We ran MS2 on CsCl-type AgCd ([111] axis strained by +2.4%, remaining dimensions unchanged) and found that its mean density of states in a window of roughly ±0.2 eV centred on EF is 0.254 states/eV per atom and its average vF is 15.24 10⁵ m/s.

When tetragonal InB3P4 (I-42m, No. 121) is calculated with HSE06@PBE, the calculated energy band gap is 1.3 eV.

We ran PBEsol on antifluorite disodium oxide and found that its K0 is 49 GPa. Experimentally, it has a bulk modulus of 55.6 GPa (synchrotron powder X-ray diffraction in a diamond anvil cell).

When delta′-NbN (P63/mmc) (-1.2% biaxial strain in the (0001) plane) is calculated with PBEsol, the out-of-plane strain normal to (0001) is 0.658 %.

We ran PBEsol on alpha-beryllium sulphate and found that its elastic stiffness constant C33 is 93.63 GPa, its elastic stiffness constant C44 is 34.21 GPa, its VRH Poisson's ratio is 0.118, its aggregate compressional wave velocity VP is 5.582 km/s, its aggregate shear-wave velocity VS is 3.673 km/s and its Debye temperature ΘD from the average sound velocity is 526.0 K.

When Zr2N2S (P-3m1) (at 2 GPa) is calculated with PBEsol, the mean atomic volume is 14 Å³/atom. As measured, Zr2N2S (P-3m1) at ambient pressure has a volume of 14.43 Å³/atom (diffraction).

When A-type yttrium(III) oxide (P-3m1, No. 164) is calculated with r²SCAN (remark: doubtful: it includes the strain energy of another functional's geometry), the ΔEf is -3.9 eV atom⁻¹. Measurements on Y2O3 (C) find a formation enthalpy of -1905.3 kJ/mol (298 K).

We ran r²SCAN on tetragonal In (indium metal) (I4/mmm, No. 139) and found that its mean atomic volume is 26 Å³/atom. When In (I4/mmm) is measured, the volume is 26.02 Å³/atom (diffraction).